Calculated properties

Crystal	Space group	Case	Functional	Calculated bandgap [eV]	lab value
rock-salt magnesium sulphide	Fm-3m	+1.5% equibiaxial strain in (001)	GW (G0W0@PBE)	4.06	-
Ag3Cu3SnSb	Pmm2	pressure: 16 GPa	revTPSS	0.00	-
aluminum arsenide (AlAs)	-	-	DFT-PBEsol	1.34	band gap 2.16 eV (298 K)
SrAl2HfO6	R32	pressure: 4.5 GPa	HSE06@PBE	5.72	-
SiGe	R3m	+1% biaxial (0001) strain at constant perpendicular cell length	GW (G0W0@PBE)	0.87	Si0.5Ge0.5 (alloy, amorphous): optical gap 1.45 eV (film, hydrogenated a-Si,Ge:H, about 50 at.% Ge, glow discharge, Tauc plot)
phenacite-type germanium(IV) nitride	-	[1-100] axis strained uniaxially by -2.25%	HSE06@PBE	3.72	-
olivine-type magnesium thioaluminate	-	+1.5% equibiaxial strain in (010)	HSE06@PBE	3.92	MgAl2S4 (Pnma): optical gap 4.33 eV (at 13 K, by optical absorption, on a single crystal)
As2Se3	-	sheet, +2.4% biaxial strain in its plane	HSE06@PBE	2.33	-
W2MoSi6	Fmmm	[010] axis strained uniaxially by -0.8%	DFT (LDA)	0.00	-
Fe4SnSi3	R3	[0001] axis strained uniaxially by +0.5%	DFT-PBE	0.00	-
Mg4Se3Te	Cm	-	HSEsol	2.83	-
zinc-blende HfC	F-43m	-1.5% uniaxial strain along [001]	DFT-PBEsol	0.23	-